DFT results

ordered Mg0.25Cd0.75Te (No. 121); HSE06; calculated smallest direct gap 1.942 eV
AsGaOSi (No. 129), using the CrAsSiO cell parameters; r2SCAN (remark: without LO-TO splitting); highest zone-center phonon frequency 336 cm⁻¹
ordered BeCd0.5Zn1.5Te3 (No. 156); r2SCAN (remark: without LO-TO splitting); highest zone-center phonon frequency 479 cm⁻¹
NiRhAl2 (I-4m2); MACE-MPA-0 (machine-learned potential); formation energy -0.69 eV per atom
Zn2SnSiN4 (I-4), -2% biaxial strain in the (001) plane; r2SCAN; strain normal to the (001) plane 2.230 %
CuMg2N2 (No. 12); r2SCAN; lowest optical phonon at the zone centre (negative if imaginary) 120.9 cm⁻¹
AuSbSe2 (R-3m); rSCAN (remark: doubtful: it includes the strain energy of another functional's geometry); formation energy -0.07 eV per atom
BaFCl (P4/nmm); HSE06; volume 23.6 Å³ per atom [experiment: volume 23.25 Å³/atom (diffraction)]
Heusler HfPd2Sn (No. 225), using the TiPd2Sn cell parameters; HSE06; density of states within about 0.2 eV of the Fermi level 0.271 states/eV per atom; mean Fermi velocity 7.074 10⁵ m/s
ordered CdS0.6Te0.4 (No. 119); PET-MAD-S 1.6 (machine-learned potential); lowest optical phonon at the zone centre (negative if imaginary) 30.03 cm⁻¹; mean lattice thermal conductivity at 300 K 3.587 W/(m K); lattice thermal conductivity across the c axis at 300 K 4.134 W/(m K); mean lattice thermal conductivity at 300 K with a single isotope of each element 3.646 W/(m K)
CsCaSbBr6 (P312); DSH; calculated smallest direct gap 5.253 eV
zinc monoxide, +1.5% shear, axes [1-100] and [11-20]; HSE06 (remark: without LO-TO splitting); highest zone-center phonon frequency 549 cm⁻¹ [experiment: unstrained ZnO (P63mc): highest zone-centre phonon 551.7 cm⁻¹ (single crystal, 10 K, inelastic neutron scattering)]
Al2BaO6Ti (No. 148); HSE06; mean electron effective mass 2.32 electron masses
Sc3RuAg2 (P4/mmm), -1% uniaxial strain along [001]; PET-OMat-S (machine-learned potential) (remark: without LO-TO splitting); highest zone-center phonon frequency 288 cm⁻¹
Cs3InP2 (No. 72); PBEsol; mean electron effective mass 0.20 electron masses
Co2FeNiZr2 (No. 12); SevenNet-0 (machine-learned potential); shear modulus (Hill average) 45.19 GPa; Young's modulus (Hill average) 124.2 GPa; Poisson's ratio (Hill average) 0.375; longitudinal speed of sound in a polycrystal 5.260 km/s; transverse speed of sound in a polycrystal 2.356 km/s; elastic Debye temperature 327.5 K
Fe5PdPt2 (No. 139); HSE06 (remark: doubtful: it relaxed to a cell whose proportions differ from the given one's by over 8%); density of states within about 0.4 eV of the Fermi level 0.279 states/eV per atom; spin polarisation near the Fermi level -26.34 %; highest zone-centre vibration of the computed cell 261.3 cm⁻¹; largest spin moment on one atom 3.413 μB; energy of mixing from PtPd3 and PtFe3 in the Pm-3m structure -150.1 meV/atom
hafnium(IV) sulfide (No. 227); TASK; calculated band gap 1.46 eV [experiment: HfS2 (P-3m1): band gap 2.06 eV (20 K, transmittance and thermoreflectance)]
Mn3Pb (No. 194); r²SCAN+rVV10; density of states within about 0.2 eV of the Fermi level 0.719 states/eV per atom; spin polarisation near the Fermi level -55.62 %; largest spin moment on one atom 3.998 μB
Al2Ga3BP6 (Pmm2); PET-MAD-S 1.6 (machine-learned potential); shear modulus (Hill average) 58.67 GPa; Young's modulus (Hill average) 144.5 GPa; Poisson's ratio (Hill average) 0.231; Vickers hardness (empirical estimate) 8.859 GPa; longitudinal speed of sound in a polycrystal 7.026 km/s; transverse speed of sound in a polycrystal 4.155 km/s
CaIn2Te4 (No. 66); PBEsol; bulk modulus 28 GPa
HfPtSe6Sn (No. 8); rVV10 (remark: without LO-TO splitting); highest zone-center phonon frequency 226 cm⁻¹
As2BaIrRu (No. 119); rev-vdW-DF2; density of states within about 0.2 eV of the Fermi level 0.480 states/eV per atom
NiTi2W (No. 123); EAM (force field); elastic constant C44 97.13 GPa; Poisson's ratio (Hill average) 0.324; longitudinal speed of sound in a polycrystal 5.259 km/s; transverse speed of sound in a polycrystal 2.683 km/s; elastic Debye temperature 358.3 K